Calculated properties

1. Pd6SnSb2 (P-62m): r2SCAN+SOC V/N 17.2 Å3/atom
2. monoclinic NiNbO₄ (nickel niobium oxide) (C2/m, No. 12), (001) slab, 12.2 Å thick layer: DFT-HSE06 theoretical VBM–CBM gap 0.00 eV
3. monoclinic Li₂CrCl₄ (lithium chromium chloride) (C2/c, No. 15), neutral O interstitial (Oᵢ), calculated in a cell of 28 atoms: DFT-HSE06 (remark: not the ground state; doubtful) theoretical widest DOS gap near the Fermi level EF 2.104 eV
4. (112̄0) rhombohedral intermetallic Co₂AgCu surface (R3̄m, No. 166), 3.9 Å thick layer: DFT-PBEsol surface energy 1.81 J/m^2
5. cubic Ba₂TiSnO₆ (barium titanium tin oxide) (Fm3̄m, No. 225): vdW-DF3-opt1 bulk modulus B 164 GPa
6. Cd2In2O5 (R3m), (11-20) surface, 5.3 Å film: DFT (LDA) VBM depth below vacuum 5.77 eV
7. La3Y2Sn3 (P63/mcm), In substituting for Sn, 1 in 12: DFT-HSE06 electronic density of states near the Fermi level (within about 0.4 eV) 0.691 states/eV per atom
8. CdSn2Se2S (I4/mmm): DFT-HSE06 theoretical VBM–CBM gap 0.00 eV
9. FeCu2Al4 (I4/mmm), (101) surface, 7.6 Å film: r2SCAN+rVV10 electronic density of states near the Fermi level (within about 0.2 eV) 0.579 states/eV per atom
10. AsB<sub>8</sub>N<sub>3</sub>P<sub>4</sub> (Pmm2, #25), Zn at the B position (site 1 of 6), 6.25% Zn: r2SCAN+D4 (remark: doubtful) net spin magnetic moment per cell 0.333 μB, largest on-site spin moment 0.035 μB
11. orthorhombic Fe₅B₂ (iron boride) (Cmmm, No. 65): DFT-r2SCAN electronic density of states near the Fermi level (within about 0.2 eV) 0.359 states/eV per atom, spin polarisation near the Fermi level -1.53 %, largest on-site spin moment 2.857 μB
12. tetragonal intermetallic Ba₄AgIn (P4/mmm, No. 123), substitutional Cu on the Ag site (Cu_{Ag}), 1-in-4 replacement: r2SCAN+SOC (remark: doubtful: it includes the strain energy of another functional's geometry) substitution energy E_sub 0.69 eV
13. orthorhombic IrAsTe (Pmn2₁, No. 31), neutral missing Ir atom (V_{Ir}), calculated in a cell of 24 atoms: vdW-DF-cx theoretical ε(lowest unoccupied) − ε(highest occupied) 0.000 eV
14. rhombohedral Na₄Lu₄SeS₇ (R3m, No. 160): DFT-r2SCAN conduction-band effective mass 0.51 m_e
15. D03-ordered triiron aluminide, substitutional Zn on the Fe site (Zn_{Fe}) (next to 8 Fe), 1-in-24 replacement: BEEF-vdW electronic density of states near the Fermi level (within about 0.4 eV) 0.953 states/eV per atom, spin polarisation near the Fermi level -48.02 %, largest on-site spin moment 2.455 μB
16. MgIr2In (Fm-3m), (110) surface, 4.5 Å film: DFT-HSE06 (remark: doubtful: it includes the strain energy of another functional's geometry) surface energy 1.74 J/m^2
17. rhombohedral intermetallic Ti₂W₅ (R3̄m, No. 166): DFT-PBEsol heat of formation -0.09 eV per atom
18. cubic La₂Hf₃O₉ (lanthanum hafnium oxide) (I23, No. 197), substitutional vanadium on the Hf site, 1-in-6 replacement: DFT-r2SCAN (remark: doubtful) substitution energy E_sub 3.00 eV
19. trigonal K₂CuCoH₆ (potassium copper cobalt hydride) (P3̄m1, No. 164), (112̄0) slab, 8.3 Å thick layer: DFT-HSE06 surface energy 0.38 J/m^2
20. NpAs (Fm-3m), (001) surface, 14.3 Å film: optPBE-vdW (remark: doubtful: the cell isn't fully relaxed) work function 3.89 eV
21. ordered InSe₀.₇₅S₀.₂₅, neutral missing In atom (V_{In}) (site 8 of 8) in a sheet, 32-atom supercell, elemental reference states: MACE-MPA-0 (machine-learned potential) (remark: doubtful: the cells may differ in a second way, such as a distortion that only some of them made, so their differences needn't come from the stated change) energy of formation 2.14 eV
22. Ba2Au2Sn (Immm), (100) surface, 9.5 Å film: HSEsol work function 2.80 eV
23. Ca5Bi3 (P63/mcm), neutral Ca vacancy (3-fold site), 32-atom cell: DFT-PBEsol electronic density of states near the Fermi level (within about 0.4 eV) 0.259 states/eV per atom
24. monoclinic intermetallic CoFePtNi (P2/m, No. 10): DFT-r2SCAN magnetization M 1.55 μB/atom [observed: Fe0.25Co0.25Ni0.25Pt0.25 (alloy, Fm-3m): saturation moment per atom 1.464 μB (magnetization isotherm at 50 K)]
25. monoclinic CsRb₂LaF₆ (cesium rubidium lanthanum fluoride) (C2/m, No. 12), (010) slab, 14.0 Å thick layer: DFT-r2SCAN surface energy 0.18 J/m^2
26. tetragonal La₂Pd₄InGe₃ (lanthanum palladium indium germanide) (P4̄m2, No. 115), neutral missing Pd atom (V_{Pd}) (site 2 of 3), calculated in a cell of 30 atoms: DFT-r2SCAN electronic density of states near the Fermi level (within about 0.4 eV) 0.559 states/eV per atom
27. NiSn2 (Fm-3m), neutral Ni interstitial, 24-atom cell, Ni-rich: DFT-HSE06 (remark: doubtful: it includes the strain energy of another functional's geometry) energy of formation 0.90 eV
28. NiSnO3 (R-3), (10-11) surface, 8.6 Å film: WC EA 5.66 eV
29. tetragonal intermetallic Sc₂PtPd (P4/mmm, No. 123), neutral Pd-on-Pt antisite (Pd_{Pt}), calculated in a cell of 32 atoms: DFT-HSE06 electronic density of states near the Fermi level (within about 0.4 eV) 0.482 states/eV per atom
30. rhombohedral Zn₇SeTe₆ (R3m, No. 160), substitutional As on the Te site (As_{Te}) (site 4 of 6), 1-in-18 replacement: DFT-r2SCAN a 4.262 Å, lattice constant c 73.00 Å, mean dopant–neighbour distance over the 4 closest atoms 2.409 Å, relative change in mean atomic volume -1.344 %
31. monoclinic Cd₂Zn₃SSe₄ (C2, No. 5), neutral Se-on-S antisite (Se_{S}), 40-atom supercell, elemental reference states: DFT-r2SCAN energy of formation 0.22 eV
32. NbMn2 (P63/mmc), (10-10) surface, 12.4 Å film: DFT-HSE06 work function 4.19 eV